At the r2SCAN level, the (211) surface of L10 TiGa in P4/mmm shows a vacuum work function of 4.07 eV.

According to Boltzmann equation in the hybrid HSE06, antifluorite Li₂O (temperature: 300) has a Tr(κph)/3 at 300 K at the HSE06 level of 20.72 W m⁻¹ K⁻¹, a lattice thermal conductivity along the least conductive direction at 300 K (BTE, HSE06) of 20.72 W m⁻¹ K⁻¹, a max/min LTC anisotropy at 300 K (DFT-HSE06 + BTE) of 1.00, an average phonon linewidth as a percentage of frequency at 300 K from a BTE calculation at the HSE06 level of 2.24 % and a relative coherence contribution to the lattice thermal conductivity at 300 K (BTE, HSE06) of 3.14 %.

According to r2SCAN+rVV10, the (0001) surface of 2H-Se₂W in P6₃/mmc, #194 has an ionization energy of 5.22 eV. Measurements on the (0001) surface of Se2W (P63/mmc) find an ionisation energy of 5.3 eV ((0001) face, photoemission).

According to r2SCAN, YSAG (Al₃O₁₂Sc₂Y₃) has a shear modulus of elasticity of 92 GPa and a Young modulus of 234 GPa.

According to r2SCAN, with independent particles, orthorhombic lanthanum cadmium germanide (La₂CdGe₃) in Pnma, #62 has an optical constant k of the film at 193 nm of 2.18 and a thin-film refractive index (n) at λ = 193 nm of 1.15.

According to strained cells' levels (r2SCAN, without spin-orbit coupling), trigonal LiO₆SbTe in P3̄1c, #163 has a CBM deformation potential E_def of 6.1 eV.

At the r2SCAN level, the (3 1 0) surface of cubic strontium tantalum oxide (Sr₃Ta₄O₁₂) in Im3̄, #204 shows a γ_surf of 1.28 J/m2.

At the HSE06 level, tetragonal calcium tin telluride (Ca₃SnTe₄) in P4/mmm, #123 shows a net spin moment of 0.00 Bohr magnetons per atom.

According to strained cells' stresses (r2SCAN+rVV10), Sn2Sb2Te5 in P-3m1 has a longitudinal modulus M passed to AMSET of 67 GPa.

At the r2SCAN level, tetragonal Nd₄SbTe₃ in I4/mmm, #139 shows a ρph(300 K) along the best-conducting direction (r2SCAN) of 28.33 micro-ohm cm.

At the r2SCAN+rVV10 level, orthorhombic S₂Sc₂Se in Immm, #71 shows a formation energy per atom of -2.12 eV atom⁻¹.

At the r2SCAN+rVV10 level, monoclinic F₅Hg₂Si in P2₁/m, #11 shows a cell volume per atom of 16.2 Å³ per atom.

According to r2SCAN+rVV10, monoclinic strontium aluminum oxide (SrAl₄O₇) in C2/c, #15 has a calculated band gap of 4.42 eV. As measured, SrAl4O7 (C2/c) has an optical gap of 5.11 eV (powder, doped with 15% Dy3+, combustion synthesis, UV absorption).

At the HSE06 level, tetragonal silver gallium aluminum sulfide (Ag₂GaAlS₄) in I4̄, #82 shows a calculated band gap of 2.71 eV.

At the G0W0 with spin-orbit coupling level, chalcopyrite AgGaSe2 in I-42d shows a calculated band gap of 1.46 eV. In the lab, it shows a band gap of 1.7 eV (optical absorption edge).

According to r2SCAN, Ba2AuIn5 in Cmcm has a net spin moment of 0.00 Bohr magnetons per atom.

According to a photodiode's simulation (drift-diffusion, with HSE06's gap and carriers and r2SCAN+rVV10's spectrum), orthorhombic cesium copper zirconium selenide (Cs₂Cu₂ZrSe₄) in C222, #21 has a bandwidth-efficiency product (BEP) of 0.00 GHz.

At the r2SCAN, from the optical spectrum level, monoclinic Hf-Nb-Mn compound Hf₂NbMn₃ in P2₁/m, #11 (wavelength: 633, thickness: 10) shows a Drude plasma energy ħω_p of 2.84 eV.

At the AMSET without the carriers' screening of phonons (r2SCAN's bands fitted to HSE06's, with spin-orbit coupling) level, tetragonal mercury beryllium indium telluride (Hg₄BeIn₂Te₈) in I4̄m2, #119 shows a polar optical phonon (POP) fraction of intrinsic electron scattering at 300 K of 99 %, a thermoelectric power factor (PF) anisotropy ratio, best/worst axis, with electron doping optimised for the best axis (AMSET, T = 300 K) of 1.4, an AMSET-calculated best-axis power factor (PF) at 300 K, maximized over electron concentration of 2.8 μW/(cm K²), an AMSET n-type conductivity at 300 K for n = 10¹⁹ cm⁻³ of 354 S/cm and a μn from AMSET at 300 K and 10¹⁹ electrons/cm³ of 221 cm²/Vs.

At the HSE06 level, HfGeO4 in I41/a shows a phonon thermal conductivity along a at 300 K from the BTE with HSE06 force constants of 13.75 W m⁻¹ K⁻¹, a BTE-calculated LTC along the b axis at 300 K using HSE06 of 13.75 W m⁻¹ K⁻¹, a lattice thermal conductivity along the c axis at 300 K (BTE, HSE06) of 9.59 W m⁻¹ K⁻¹, a thermal-conductivity-weighted median phonon mean free path at 300 K from HSE06 BTE calculations of 55.3 nm, an average isotopically pure lattice thermal conductivity at 300 K (BTE, HSE06) of 12.48 W m⁻¹ K⁻¹ and a relative contribution of four-phonon processes to the scattering of heat-carrying modes at 300 K, from the Boltzmann transport equation with HSE06 of 2.1 %.

According to harmonic phonons (r2SCAN+U, with PBEsol+U's Born charges), Mn3V2Si3O12 in Ia-3d has a square root of the one-axis MSD of oxygen atoms at 298 K calculated with r²SCAN+U of 0.08 angstrom and an O-projected average phonon frequency ω_avg (r²SCAN+U) of 481 cm^-1.

At the r2SCAN level, orthorhombic calcium aluminum oxide (CaAl₄O₇) in Pnma, #62 shows a formation energy per atom of -3.21 eV atom⁻¹. Experimentally, CaAl4O7 (C2/c) has a formation enthalpy of -950.7 kcal/mol (298 K).

According to r2SCAN, Mo3Al2C in P4132 has a calculated band gap of 0.00 eV. Measurements on Mo3Al2C (P4132) find a band gap of 0 eV (a metal, no gap).

At the r2SCAN level, the (1 0 3) surface of tetragonal indium selenide (InSe) in I4/mmm, #139 shows a γ_surf of 0.31 J/m2.

According to ensemble Monte Carlo (on r2SCAN's valleys corrected by HSE06), defect chalcopyrite In₂Se₄Zn has an average electron transit velocity for the first 50 nm traveled in a 100 kV/cm field of 3.16 10⁷ cm/s and a drift velocity of electrons in an electric field of 100 kV/cm of 0.79 10⁷ cm/s.

According to strained cells' levels (r2SCAN, without spin-orbit coupling), rhombohedral O₃SiZr in R3̄, #148 has a valence-band deformation potential of 1.8 eV.

According to r2SCAN, tetragonal Ag₂MgSiTe₄ in I4̄2m, #121 has an aa component of the lattice thermal conductivity tensor at 300 K (BTE with r2SCAN force constants) of 1.32 W m⁻¹ K⁻¹, a lattice contribution to the thermal conductivity along b at 300 K (Boltzmann transport, r2SCAN meta-GGA) of 1.32 W m⁻¹ K⁻¹, a κL along c at 300 K (r2SCAN-BTE) of 0.95 W m⁻¹ K⁻¹, a phonon mean free path at 50% cumulative lattice thermal conductivity at 300 K (BTE, r2SCAN) of 29.9 nm, an average lattice thermal conductivity κL at 300 K without isotope scattering (Boltzmann transport equation, r2SCAN) of 1.22 W m⁻¹ K⁻¹ and a four-phonon contribution to the total scattering rate of heat-carrying phonons at 300 K (BTE, r2SCAN) of 25.1 %.

According to r2SCAN, Pd4Au3 in C2/m has a shear modulus of elasticity of 30 GPa and a Young modulus of 85 GPa.

According to Boltzmann equation in r2SCAN, monoclinic calcium gadolinium oxide (CaGd₄O₇) in C2/m, #12 (temperature: 300) has a ⟨Γ/ω⟩ (phonon BTE, r2SCAN, 300 K) of 2.59 % and a relative coherence contribution to the lattice thermal conductivity at 300 K (BTE, r2SCAN) of 11.54 %.

According to r2SCAN, rhombohedral B₂O₆Sr₃ in R3̄c, #167 has an aa component of the lattice thermal conductivity tensor at 300 K (BTE with r2SCAN force constants) of 1.41 W m⁻¹ K⁻¹, a lattice contribution to the thermal conductivity along b at 300 K (Boltzmann transport, r2SCAN meta-GGA) of 1.41 W m⁻¹ K⁻¹, a κL along c at 300 K (r2SCAN-BTE) of 1.25 W m⁻¹ K⁻¹, a phonon mean free path at 50% cumulative lattice thermal conductivity at 300 K (BTE, r2SCAN) of 2.0 nm, an average lattice thermal conductivity κL at 300 K without isotope scattering (Boltzmann transport equation, r2SCAN) of 1.46 W m⁻¹ K⁻¹ and a four-phonon contribution to the total scattering rate of heat-carrying phonons at 300 K (BTE, r2SCAN) of 24.9 %.

According to an independent-particle absorption spectrum (r2SCAN, shifted to HSE06's gap), monoclinic GaNaO₅Te in C2/c, #15 (gap: HSE06, wavelength: 589, thickness: 500) has a calculated optical absorption edge minus bandgap of 0.67 eV, an index of refraction at 589 nm of 1.81 and a birefringence at a wavelength of 589 nm of 0.013.

At the r2SCAN+U with the gap of HSE06, with independent particles level, YMoO3 in Pnma shows an optical constant k of the film at 365 nm of 0.22 and a thin-film refractive index (n) at λ = 365 nm of 2.66.